Computed values

When HfZr2TiN4 (Pmm2) (-2% biaxial strain in the (001) plane) is calculated with r2SCAN, the volume is 11.0 Å³/atom.
We ran r2SCAN on γ-molybdenum monocarbide and found that its volume is 10.3 Å³/atom.
When La2ScAlO6 (I4/m) (+0.8% biaxial strain in the (001) plane) is calculated with PBEsol, the volume is 12.0 Å³/atom.
When Sc2GaAlO6 (Cm) (-1% uniaxial strain along [010]) is calculated with r2SCAN+D3(BJ)-ATM, the volume is 10.8 Å³/atom.
When MnCu2 (Pnma) is calculated with PBE, the volume is 12.6 Å³/atom.
When MgZnHgTe3 (Imm2) (+1% biaxial strain in the (001) plane) is calculated with SevenNet-l3i5+D3(BJ) (machine-learned potential), the volume is 32.3 Å³/atom.
We ran PBEsol on NbP (niobium monophosphide) (P-6m2) (+0.75% biaxial strain in the (0001) plane) and found that its volume is 15.7 Å³/atom.
We ran r2SCAN+D3(BJ)-ATM on Na3LiNb4O12 (C2) (+1.5% biaxial strain in the (001) plane) and found that its volume is 13.7 Å³/atom.
We ran revPBE+D3(BJ) on GaAl2P3 (P3m1) and found that its volume is 20.1 Å³/atom.
When B4P2AsSb (Pmm2) (-1% uniaxial strain along [001]) is calculated with PBEsol, the volume is 13.4 Å³/atom.
When BaHfS3 (barium hafnium sulfide) (I4/mcm) is calculated with MACE-MPA-0 (machine-learned potential), the volume is 24.7 Å³/atom.
When Mg5Zn2O7 (C2/m) (+1.5% uniaxial strain along [010]) is calculated with r2SCAN, the volume is 9.5 Å³/atom.
We ran PBE on lanthanum dititanate pyrochlore (+3% uniaxial strain along [110]) and found that its volume is 13.3 Å³/atom. Experiment gives unstrained La2Ti2O7 (P21) a volume of 12.65 Å³/atom (diffraction).
When TiNbSiGe (Pmm2) (+1% biaxial strain in the (001) plane) is calculated with PBEsol, the volume is 15.7 Å³/atom.
When TaSiC2 (P3m1) (+2.25% biaxial strain in the (0001) plane) is calculated with MACE-MPA-0 (machine-learned potential), the volume is 12.6 Å³/atom.
When β-silver monoiodide (started as wurtzite) is calculated with PBE+D3(BJ), the volume is 34.3 Å³/atom. When it is measured, the volume is 34.03 Å³/atom (diffraction).
When Na6GeO (P-6m2) is calculated with PBEsol, the volume is 22.3 Å³/atom.
When ordered Ga0.5Al0.5N (R3m) (R3m order with 50% unlike pairs) is calculated with r2SCAN, the volume is 10.9 Å³/atom.
We ran vdW-DF on MgBi2TiO6 (R-3) (+3% biaxial strain in the (0001) plane) and found that its volume is 13.8 Å³/atom.
We ran PBE on MgCr6Al2GaAs3 (P-6m2) (+1% biaxial strain in the (0001) plane) and found that its volume is 14.4 Å³/atom.
When Pb2OF2 (C2/m) is calculated with rev-vdW-DF2, the volume is 20.4 Å³/atom. Experimentally, Pb2OF2 (P42/nmc) has a volume of 19.02 Å³/atom (diffraction).
When PbTiO3 (lead(II) titanate) (R3m) is calculated with PBE, the volume is 13.0 Å³/atom. Experimentally, PbTiO3 (P4mm) has a volume of 12.63 Å³/atom (diffraction).
When InAlO3 (R32) (-3.6% biaxial strain in the (10-10) plane) is calculated with LDA, the volume is 10.0 Å³/atom.
When triclinic Mn4Al11 (+1.2% biaxial strain in the (100) plane) is calculated with PBE, the volume is 14.3 Å³/atom. When unstrained Mn4Al11 (P-1) is measured, the volume is 14.45 Å³/atom (diffraction).
We ran r2SCAN on Nb3HfO8 (Immm) and found that its volume is 12.0 Å³/atom.
When BiScSTe2 (R3m) is calculated with PBE+D3(BJ), the volume is 27.9 Å³/atom.
We ran MACE-MPA-0 (machine-learned potential) on PbSi4CGe4 (Imm2) and found that its volume is 21.0 Å³/atom.
We ran PBEsol on zincblende zinc monosulfide (+2% biaxial strain in the (001) plane) and found that its volume is 19.5 Å³/atom. In experiments on unstrained ZnS (F-43m), the volume is 19.84 Å³/atom (diffraction).
When La2Al3Pb (Pmm2) is calculated with PET-OMat-S (machine-learned potential), the volume is 26.7 Å³/atom.
We ran CHGNet 0.3.0 (machine-learned potential) on La2FeBiO6 (R-3) (remark: not the ground state) and found that its volume is 14.8 Å³/atom.
We ran LDA on ordered ZnS0.5Se0.5 (P-4m2) and found that its volume is 19.9 Å³/atom.
We ran revTPSS on WMo6C7 (P-6m2) (at 4 GPa) and found that its volume is 10.2 Å³/atom.